Computed values

anatase TiO2 [I41/amd], at 3 GPa
functional: GFN1-xTB (tight binding)
remark: without LO-TO splitting
maximum zone-center phonon frequency (no LO-TO splitting): 553 1/cm
experiment: TiO2 (anatase, I41/amd) at ambient pressure: highest zone-centre phonon 639 cm⁻¹ (powder, Raman)

WMo$_{5}$Pt$_{2}$ [P$\bar{4}$m2]
functional: GGA-PBEsol
remark: without LO-TO splitting
maximum zone-center phonon frequency (no LO-TO splitting): 270 1/cm

hcp rhenium [P6$_{3}$/mmc], +1.2% isotropic strain within the (0001) plane
functional: r²SCAN
remark: without LO-TO splitting
maximum zone-center phonon frequency (no LO-TO splitting): 107 1/cm

GaInSb2 [C222]
functional: GGA-PBEsol
remark: without LO-TO splitting
maximum zone-center phonon frequency (no LO-TO splitting): 153 1/cm

AuInO$_{2}$ [P6$_{3}$/mmc]
functional: GGA-PBEsol
remark: without LO-TO splitting
maximum zone-center phonon frequency (no LO-TO splitting): 659 1/cm

orthorhombic ferrous disulfide, 15 GPa
functional: GGA-PBEsol
remark: without LO-TO splitting
maximum zone-center phonon frequency (no LO-TO splitting): 533 1/cm
experiment: FeS2 (Pnnm) at ambient pressure: highest zone-centre phonon 455 cm⁻¹ (Raman scattering)

WPdSi [F-43m]
functional: PET-OMat-S (machine-learned potential)
remark: without LO-TO splitting
maximum zone-center phonon frequency (no LO-TO splitting): 215 1/cm

cadmium germanium diphosphide chalcopyrite
functional: GGA-PBEsol
remark: without LO-TO splitting
maximum zone-center phonon frequency (no LO-TO splitting): 377 1/cm

InAuCuSn [P3m1]
functional: GGA-PBEsol
remark: without LO-TO splitting
maximum zone-center phonon frequency (no LO-TO splitting): 208 1/cm

MgAg$_{2}$Cd [Fm$\bar{3}$m]
functional: GGA-PBEsol
remark: without LO-TO splitting
maximum zone-center phonon frequency (no LO-TO splitting): 216 1/cm

fluorite-type AuIn$_{2}$, +2% isotropic strain within the (111) plane
functional: PET-MAD-S 1.6 (machine-learned potential)
remark: without LO-TO splitting
maximum zone-center phonon frequency (no LO-TO splitting): 115 1/cm

W$_{3}$Re [P4$_{2}$/mmc]
functional: GGA-PBEsol
remark: without LO-TO splitting
maximum zone-center phonon frequency (no LO-TO splitting): 248 1/cm